First-principles data

FeF2·2H2O (space group C2/m) by HSE06 → calculated minimum vertical gap between the valence and conduction bands 3.84 eV
Cl3 I1 Ta1 (space group Immm) by HSE06 → calculated minimum vertical gap between the valence and conduction bands 2.15 eV, calculated band gap with SOC 2.06 eV, calculated direct band gap with SOC 2.07 eV
C8H20NiO8 (space group P-1) by HSE06 → calculated minimum vertical gap between the valence and conduction bands 6.11 eV
As1 Cd1 K1 O4 (space group R-3) by r²SCAN → calculated minimum vertical gap between the valence and conduction bands 3.11 eV
Fe1 O6 Sb1 Sn1 (space group P-31c) by HSE06 → calculated minimum vertical gap between the valence and conduction bands 3.51 eV, calculated band gap with SOC 3.50 eV
barium magnesium nickel hydride BaMgNiH4 (space group P213) by HSE06 → calculated minimum vertical gap between the valence and conduction bands 2.64 eV, calculated band gap with SOC 2.44 eV
rubidium cadmium bromide Rb2Cd3Br8 (space group C2/m) by r2SCAN+rVV10 → calculated minimum vertical gap between the valence and conduction bands 3.53 eV
cerium thorium oxide Ce2ThO6 (space group I4/mmm) by HSE06 → calculated minimum vertical gap between the valence and conduction bands 3.49 eV, calculated band gap with SOC 3.29 eV, calculated direct band gap with SOC 3.36 eV
lithium cobalt chromium oxide Li3CoCr3O8 (space group R-3m) by HSE06 → calculated minimum vertical gap between the valence and conduction bands 2.30 eV
Ge1 Na2 O6 Po1 (space group P-31c) by HSE06 → calculated minimum vertical gap between the valence and conduction bands 2.96 eV, calculated band gap with SOC 2.95 eV, calculated direct band gap with SOC 2.99 eV
K3CrPu2S6 (space group C2/m) by HSE06 → calculated minimum vertical gap between the valence and conduction bands 1.65 eV
B2 Ba1 Fe2 O7 (space group R32) by HSE06 → calculated minimum vertical gap between the valence and conduction bands 4.62 eV
C4H10N16O8 (space group P-1) by HSE06 → calculated minimum vertical gap between the valence and conduction bands 3.22 eV, calculated band gap with SOC 3.22 eV
F1 S1 Sb1 (space group Pnma) by HSE06 → calculated minimum vertical gap between the valence and conduction bands 2.18 eV, calculated band gap with SOC 2.02 eV, calculated direct band gap with SOC 2.13 eV
C16H20N2O6 (space group P-1) by r2SCAN+rVV10 → calculated minimum vertical gap between the valence and conduction bands 3.53 eV
Ho1 O1 P1 Zn1 (space group R-3m) by HSE06 (remark: 4f levels left out) → calculated minimum vertical gap between the valence and conduction bands 1.97 eV
cesium scandium sulfide CsScS2 (space group R-3m) by HSE06 → calculated minimum vertical gap between the valence and conduction bands 3.45 eV, calculated band gap with SOC 2.55 eV
F1 Nb1 O2 (space group Ima2) by HSE06 → calculated minimum vertical gap between the valence and conduction bands 3.74 eV, calculated band gap with SOC 3.73 eV; vs observed: F1 Nb1 O2 (ReO3 type, Pm-3m): optical gap = 3.1 eV (diffuse reflectance); F1 Nb1 O2 (alloy, Pm-3m): band gap = 3.2 eV
Ba2CuO2F2 (space group I4/mmm) by HSE06 → calculated minimum vertical gap between the valence and conduction bands 2.92 eV
bismuth nickel iron oxide BiNi2FeO6 (space group R3) by HSE06 → calculated minimum vertical gap between the valence and conduction bands 1.88 eV, calculated band gap with SOC 1.81 eV
Br2 Ga2 I2 Pb1 (space group C2/m) by r2SCAN+rVV10 → calculated minimum vertical gap between the valence and conduction bands 2.54 eV, calculated band gap with SOC 2.11 eV
sodium cerium cobalt fluoride Na2CeCo3F12 (space group R-3m) by HSE06 → calculated minimum vertical gap between the valence and conduction bands 2.56 eV
cesium lanthanum cadmium bromide CsLaCdBr6 (space group P-31c) by r2SCAN+rVV10 → calculated minimum vertical gap between the valence and conduction bands 3.99 eV
magnesium cadmium selenide Mg2CdSe3 (space group Cc) by GW (G₀W₀@r2SCAN) → calculated minimum vertical gap between the valence and conduction bands 3.55 eV, Z_VBM 0.78, quasiparticle renormalization factor Z at the CBM 0.82, calculated band gap with SOC 3.43 eV, calculated direct band gap with SOC 3.43 eV
lanthanum bismuth oxide La2Bi7O14 (space group P1) by HSE06 → calculated minimum vertical gap between the valence and conduction bands 1.26 eV
Cr1 Eu1 O6 Po1 (space group P-31c) by HSE06 → calculated minimum vertical gap between the valence and conduction bands 1.76 eV
C21H15ClO2S (space group P-1) by HSE06 → calculated minimum vertical gap between the valence and conduction bands 3.24 eV, calculated band gap with SOC 3.24 eV
C16H12B2Mn2O6 (space group P21/c) by HSE06 → calculated minimum vertical gap between the valence and conduction bands 4.36 eV, calculated band gap with SOC 4.35 eV
Hg1 Mn1 O8 Se2 (space group C2/m) by HSE06 → calculated minimum vertical gap between the valence and conduction bands 2.43 eV, calculated band gap with SOC 2.27 eV
calcium aluminum tantalum oxide Ca2AlTaO6 (space group P4mm) by HSE06 → calculated minimum vertical gap between the valence and conduction bands 4.77 eV, calculated band gap with SOC 4.22 eV, calculated direct band gap with SOC 4.64 eV
C10H8N2O2 (space group Pc) by HSE06 → calculated minimum vertical gap between the valence and conduction bands 4.07 eV, calculated band gap with SOC 4.07 eV
sodium yttrium mercury fluoride Na2YHgF8 (space group P-1) by HSE06 → calculated minimum vertical gap between the valence and conduction bands 2.23 eV, calculated band gap with SOC 2.10 eV